DFT results

We ran HSE06@PBE on β-silicon nitride (space group P6_3/m, hexagonal) (uniaxial [1-100] strain of +2.4%) and found that its computed band gap is 5.88 eV. In the lab, unstrained Si3N4 (amorphous) shows a band gap of 5.0 eV (approximate value).

We ran r2SCAN on Ga3In2As5 (space group Imm2, orthorhombic) (-2.4% isotropic strain within the (001) plane) and found that its atomic volume is 24.3 Å³/atom.

When Zn3Hg2S4Se (space group Imm2, orthorhombic) (+4.5% [100]/[010] shear strain) is calculated with PBEsol, the CBM effective mass is 0.07 m0.

We ran GLLB-SC on paraelectric LN (space group R-3c, rhombohedral) (P = 6 GPa) and found that its computed lowest direct band-gap energy E_dir is 5.141 eV. When LiNbO3 (R3c) at ambient pressure is measured, the smallest direct gap is 4.12 eV (optical absorption).